DFT results

Formula & Symmetry & System & observed & Theory & Remark & Result \\
\hline
AlGa$_{5}$InSb$_{7}$ & #160 & - & - & GGA-PBEsol & without LO-TO splitting & highest optical phonon frequency at Γ 318 1/cm \\
Zr$_{2}$BiKO$_{6}$ & #99 & in the KBiTi$_{2}$O$_{6}$ lattice & - & r²SCAN & without LO-TO splitting & highest optical phonon frequency at Γ 946 1/cm \\
Mg$_{2}$NaCsSbAs & #44 & - & - & LDA & - & orientationally averaged effective hole mass (harmonic average) 0.521 m₀; excess enthalpy over a mechanical mixture of P4mm CsNaMg$_{2}$Sb$_{2}$ and P4mm CsNaMg$_{2}$As$_{2}$ 7.796 meV per atom \\
tetragonal ZnP$_{2}$ & - & under uniaxial strain of -1.5% in the [001] direction & unstrained ZnP2 (P21/c): static permittivity 10.1 (along b) & GGA-PBEsol & - & static k value 11.1 \\
NbSnK$_{2}$O$_{6}$ & #225 & - & - & GGA-PBEsol & - & formation energy from the elements -2.01 eV per atom \\
Ga$_{3}$AlCa$_{4}$O$_{10}$ & #42 & - & - & GGA-PBEsol & - & static k value 12.7 \\
2H-SnS$_{2}$ & #164 & - & - & rVV10 & - & softest optical mode frequency at q = 0 (negative if unstable) 183.0 1/cm \\
WBaF$_{6}$ & #225 & under uniaxial strain of -2% in the [001] direction & - & optB88-vdW & doubtful: the average over energy may be far from the value at the Fermi level itself, and can even change the other way & density of states within about 0.2 eV of the Fermi energy 1.931 states/eV per atom \\
Al6P3As2Sb & P-4m2 & - & - & r²SCAN & - & average volume per atom 22.6 Å³ per atom \\
MoNbSe$_{3}$Te & #156 & biaxial ε$_{∥}$ = -2%, (0001) plane & - & HISS+SOC & - & theoretical band gap 0.00 eV \\
MgLa2HfO6 & R-3 & - & - & HSE06+BSE & doubtful & ground-state direct-exciton binding energy 0.675 eV; lowest bright exciton energy 5.734 eV; refractive index n at 589 nm with electron-hole interaction 2.128 \\
GaCuTiSc & #99 & - & - & HSE & - & bulk modulus 107 GPa \\
Zn$_{3}$PtMg$_{2}$ & #166 & - & - & GGA-PBEsol & - & bulk modulus 104 GPa \\
Al$_{3}$Rh$_{2}$Mn & #123 & biaxial ε$_{∥}$ = -1.5%, (001) plane & - & LDA (VWN) & - & density of states within about 0.2 eV of the Fermi energy 0.331 states/eV per atom; spin polarization around the Fermi energy -12.21 %; maximum site-projected spin moment 2.271 μ_B \\
SnNiF$_{6}$ & #148 & under uniaxial strain of -3% in the [0001] direction & unstrained SnNiF6 (R-3): volume 13.18 Å³/atom (diffraction) & r2SCAN-L & - & average volume per atom 12.8 Å³ per atom \\
Ba2O & P4/nmm & - & - & GGA-PBEsol & - & c 9.258 Å; density 4.082 g/cm3 \\
InNaAg$_{2}$Br$_{4}$ & #10 & - & - & TPSSh & - & theoretical band gap 2.18 eV \\
monoclinic AgCNS & - & applied [010]–[100] shear of +4.5% & - & GGA-PBEsol & - & mean distance to the closest neighbouring atom 1.524 Å; shortest center-to-vertex distance in the Ag coordination polyhedron 2.088 Å; longest Ag bond length in the first coordination shell 2.113 Å \\
SnSe$_{2}$ & #166 & at 6 gigapascals & - & vdW-DF-cx & - & softest optical mode frequency at q = 0 (negative if unstable) 123.0 1/cm \\
CsI$_4$In$_2$Tl & P2/m & - & - & SevenNet-l3i5 (machine-learned potential) & - & formation energy from the elements -0.89 eV per atom \\
NiAs-type CuSn & - & - & - & GGA-PBEsol & - & softest optical mode frequency at q = 0 (negative if unstable) 115.8 1/cm \\
Ga$_{2}$BSb$_{3}$ & #44 & - & - & GGA-PBEsol & without LO-TO splitting & highest optical phonon frequency at Γ 539 1/cm \\
LaBaNaBr$_{6}$ & #143 & - & - & HSE06+BSE & doubtful & ground-state direct-exciton binding energy 1.129 eV; lowest bright exciton energy 4.190 eV; refractive index n at 589 nm with electron-hole interaction 1.986 \\
Ga$_{3}$Y$_{4}$In & #123 & - & - & GGA-PBEsol & - & second-order elastic constant C$_{33}$ 87.11 GPa; second-order elastic constant C$_{44}$ 53.67 GPa; Poisson's ratio (Voigt–Reuss–Hill average) 0.301; longitudinal sound velocity v$_{l}$ (polycrystalline) 4.245 km s⁻¹; S-wave velocity of the polycrystalline material 2.265 km s⁻¹; Θ$_{D}$ (elastic) 265.5 K \\